{"compound": "orthorhombic MnCoNi6", "space_group": "Pmm2, orthorhombic", "system": "+4.5% [001] uniaxial strain", "method": "AM05", "net spin moment [μB/atom]": 1.1}
{"compound": "Co8Si3Ge", "space_group": "Pm", "system": "-3% uniaxial strain along [010]", "method": "PBEsol", "net spin moment [μB/atom]": 0.1}
{"compound": "hexagonal VMoS2Se2", "space_group": "P-6m2, hexagonal", "system": "at the lattice parameters of WMoS2Se2", "method": "PBE", "net spin moment [μB/atom]": 0.2}
{"compound": "orthorhombic Fe5Ni3", "space_group": "C222, orthorhombic", "system": "-1% (001) biaxial strain", "method": "LDA", "net spin moment [μB/atom]": 1.8, "measured": "unstrained Fe0.625Ni0.375 (alloy): saturation moment per atom 1.914 μB (2 K, mean moment, mainly fcc)"}
{"compound": "cubic Mn3AlC", "space_group": "Pm-3m, cubic", "system": "under an applied pressure of 10 GPa", "method": "RPBE", "net spin moment [μB/atom]": 0.8, "measured": "Mn3AlC (Pm-3m) at ambient pressure: saturation moment per atom 0.726 μB (powder, 77 K, Faraday balance)"}
{"compound": "rhombohedral NiZn", "space_group": "R-3m, rhombohedral", "system": "at the lattice parameters of CuZn", "method": "LDA", "net spin moment [μB/atom]": 0.0}
{"compound": "hexagonal W3ReSe8", "space_group": "P-6m2, hexagonal", "system": "+1.6% uniaxial deformation along [11-20], cell otherwise fixed", "method": "LDA", "net spin moment [μB/atom]": 0.0}
{"compound": "tetragonal NbMnC", "space_group": "I-4m2, tetragonal", "method": "PBE", "net spin moment [μB/atom]": 0.7}
{"compound": "tetragonal MoPO5", "space_group": "P4/n, tetragonal", "method": "PBE", "net spin moment [μB/atom]": 0.1}
{"compound": "Mn2FeCo3Ni6", "space_group": "Pmm2", "method": "PBE", "net spin moment [μB/atom]": 1.4}
{"compound": "VTiNbO6", "space_group": "Cm", "system": "+3% biaxial strain in the (001) plane, other dimensions held", "method": "PBE", "net spin moment [μB/atom]": 0.2}
{"compound": "tetragonal YFe4As2", "space_group": "P42/mnm, tetragonal", "method": "PBE", "net spin moment [μB/atom]": 1.0}
{"compound": "hexagonal GdHgPb", "space_group": "P63/mmc, hexagonal", "method": "PBEsol", "net spin moment [μB/atom]": 2.4}
{"compound": "orthorhombic NaV2O4", "space_group": "Pmmn, orthorhombic", "method": "PBE+U", "net spin moment [μB/atom]": 0.4}
{"compound": "VMoO5", "system": "sheet, +1% uniaxial strain in its plane, at right angles to a shortest lattice vector", "method": "PBEsol", "remark": "doubtful", "net spin moment [μB/atom]": 0.1}
{"compound": "hexagonal ErSi2", "method": "PBEsol", "net spin moment [μB/atom]": 0.7}
{"compound": "PbCaRu2O6", "space_group": "I-42m", "system": "-3% uniaxial strain along [100]", "method": "PBE", "net spin moment [μB/atom]": 0.3}
{"compound": "Fe5B2Si", "space_group": "I4/mcm", "system": "+1.5% uniaxial strain along [001]", "method": "RPBE", "net spin moment [μB/atom]": 1.1, "measured": "unstrained Fe5B2Si (tetragonal Cr5B3-type, I4/mcm): saturation moment per atom 1.169 μB (powder, 10 K, M(H) magnetisation)"}
{"compound": "Li3Ga2FeS6", "system": "sheet", "method": "PBE", "remark": "not the ground state", "net spin moment [μB/atom]": 0.4}
{"compound": "LiMn3O6", "space_group": "Cm", "method": "PBE+U", "net spin moment [μB/atom]": 1.0}
{"compound": "Hf2NbTiO8", "space_group": "P-42m", "system": "+1.6% uniaxial strain along [001]", "method": "PBE", "net spin moment [μB/atom]": 0.1}
{"compound": "L12 Pd3Mn", "space_group": "Pm-3m, cubic", "method": "PBE", "net spin moment [μB/atom]": 1.1}
{"compound": "L12 MnZn3", "space_group": "Pm-3m, cubic", "method": "LDA", "remark": "not the ground state", "net spin moment [μB/atom]": 0.4}
{"compound": "CoNiO4", "system": "ultrathin sheet, +2% uniaxial strain along the shortest lattice vector", "method": "HSE06", "net spin moment [μB/atom]": 0.2}
{"compound": "orthorhombic Li2FeO2", "space_group": "Immm, orthorhombic", "method": "BLYP", "net spin moment [μB/atom]": 0.4}
{"compound": "Mn2RhGa", "space_group": "P4/mmm", "method": "PBEsol", "net spin moment [μB/atom]": 1.9}
{"compound": "alpha-MnAs", "method": "PBE", "net spin moment [μB/atom]": 1.4, "measured": "saturation moment per atom 1.7 μB (hexagonal NiAs-type, single crystal, 0 K, magnetization)"}
{"compound": "tetragonal Mn2AgAl", "space_group": "P4/mmm, tetragonal", "system": "ferromagnetic", "method": "LDA", "net spin moment [μB/atom]": 1.3}
{"compound": "orthorhombic BaSrRu2O6", "space_group": "Imm2, orthorhombic", "system": "+1% (001) biaxial strain", "method": "HSE06", "net spin moment [μB/atom]": 0.4}
{"compound": "orthorhombic Nb2WCrN4", "space_group": "Amm2, orthorhombic", "method": "PBE", "net spin moment [μB/atom]": 0.2}
{"compound": "orthorhombic MnCoPt3Ni3", "space_group": "Pmm2, orthorhombic", "method": "PBE", "net spin moment [μB/atom]": 1.1}
{"compound": "hexagonal VW2MoS8", "space_group": "P-6m2, hexagonal", "system": "at the lattice parameters of NbW2MoS8", "method": "PBE+D3(BJ)", "net spin moment [μB/atom]": 0.1}